Computed values

Ca$_{2}$H$_{2}$BrI [P4mm] (with the lattice vectors of Sr$_{2}$H$_{2}$BrI) was studied in HSE06 hybrid DFT, where its calculated direct band gap equals 4.532 eV. MgHgZnCdTe$_{4}$ [Cm] (-1% isotropic strain within the (010) plane) was studied in r2SCAN+D4+SOC, where its calculated direct band gap equals 0.825 eV. Within DFT-LDA, TlNbOBr$_{4}$ [C2] (under an applied pressure of 1 GPa) is found to have a calculated direct band gap of 1.234 eV. Within GW (G0W0 from r2SCAN), In$_{4}$NP$_{3}$ [P-4m2] is found to have a calculated direct band gap of 0.473 eV. Within TASK, Zn$_{5}$Se$_{4}$Te [R3m] is found to have a calculated direct band gap of 1.800 eV. Within DD-r2SCANH, BaSrMgMoO$_{6}$ [F-43m] (under an applied pressure of 5 GPa) is found to have a calculated direct band gap of 4.314 eV. GaAl$_{2}$As$_{2}$P [Cm] was studied in DFT (PBEsol), where its calculated direct band gap equals 1.502 eV. Within HSE06 hybrid DFT, BeCu$_{2}$SnTe$_{4}$ [I-4] (-1.6% uniaxial strain parallel to [100]) is found to have a calculated direct band gap of 1.051 eV, an elastic strain energy of 1.052 meV/atom and a uniaxial stress (+ tensile, − compressive) of -0.766 GPa. As measured, N2 (Pa-3) has an optical gap of 8.5 eV (film, 6 K, VUV absorption). Within BEEF-vdW, N [P63/mmc] (+1.5% uniaxial strain along [11-20]) is found to have a calculated direct band gap of 6.985 eV. Within HSE06 hybrid DFT, Sc$_{2}$Se$_{2}$Te [Immm] (+1.5% isotropic strain within the (100) plane) is found to have a calculated direct band gap of 2.095 eV. SiSSe [Cc] (with the lattice vectors of GeSSe) was studied in r2SCAN meta-GGA, where its calculated direct band gap equals 3.183 eV. Within HSE06 hybrid DFT, Na$_{2}$SiSeO$_{6}$ [R3] (with the lattice vectors of Na$_{2}$SiTeO$_{6}$) is found to have a calculated direct band gap of 4.291 eV. SbNS2Cl6 [Immm] (at 0.5 GPa) was studied in HISS, where its calculated direct band gap equals 3.465 eV. As measured, HgS (P3221) has a band gap of 2.1 eV (red HgS). cinnabar (HgS) [P3$_{2}$21] was studied in evGW0@r2SCAN, where its calculated direct band gap equals 2.544 eV. Within WC, AuBiS$_{2}$ [R-3m] is found to have a calculated direct band gap of 1.446 eV. AcZn$_{2}$VN$_{4}$ [I-42m] (-2% uniaxial strain parallel to [001]) was studied in DFT (PBEsol), where its calculated direct band gap equals 1.316 eV. Within DFT-LDA, LaBN$_{2}$ [R-3m] (-2.25% isotropic strain within the (10-10) plane) is found to have a calculated direct band gap of 3.122 eV. K$_{5}$AuAs$_{2}$ [R-3m] was studied in DFT (PBEsol), where its calculated direct band gap equals 0.981 eV. In the lab, Ga2S3 (Cc) at ambient pressure shows a band gap of 3.4 eV. α′-Ga$_{2}$S$_{3}$ [Cc] (under an applied pressure of 2 GPa) was studied in HSE06 hybrid DFT, where its calculated direct band gap equals 3.054 eV. NaAgCdGeSe$_{4}$ [I-4] (-0.5% uniaxial strain parallel to [100]) was studied in DD-RSH-CAM, where its calculated direct band gap equals 2.343 eV. Within DFT (PBEsol), Zn$_{4}$S$_{3}$Te [R3m] (-3% uniaxial strain parallel to [0001]) is found to have a calculated direct band gap of 0.370 eV. In2CdF4 [I4/mmm] was studied in HSE06 hybrid DFT, where its calculated direct band gap equals 2.172 eV. In experiments on AgInS2 (I-42d), the band gap is 1.9 eV (chalcopyrite, 298 K, low-temperature form). Within B3LYP, tetragonal AgInS$_{2}$ is found to have a calculated direct band gap of 1.704 eV. Cs$_{2}$TiCl$_{4}$Br$_{2}$ [C2/m] was studied in HSE06 hybrid DFT, where its calculated direct band gap equals 3.180 eV. Within HISS+SOC, Cu$_{2}$TiS$_{3}$ [C2/m] (with the lattice vectors of Cu$_{2}$HfS$_{3}$) is found to have a calculated direct band gap of 1.899 eV. Within HSE06 hybrid DFT, LaNaOSe [P4/nmm] is found to have a calculated direct band gap of 3.720 eV. Within PBEsol+U, Al$_{2}$ZrO$_{5}$ [Cmcm] is found to have a calculated direct band gap of 4.913 eV. Within rSCAN, RbK2TlI4 [P2/m] is found to have a calculated direct band gap of 3.882 eV. NaLiTeO4 [I-4] (+2.4% uniaxial strain along [110], other dimensions held) was studied in PBEsol+D3(BJ) (remark: doubtful: it relaxed to a cell whose proportions differ from the given one's by over 8%), where its calculated direct band gap equals 3.028 eV. SrV$_{2}$PdSe$_{8}$ [P-3] was studied in LDA+U, where its calculated direct band gap equals 0.328 eV. TlClBr2 [P1] was studied in rVV10, where its calculated direct band gap equals 1.129 eV. Zr2TaNbO8F2 [P2] (+2.25% biaxial strain in the (001) plane) was studied in DD-RSH-CAM, where its calculated direct band gap equals 6.291 eV.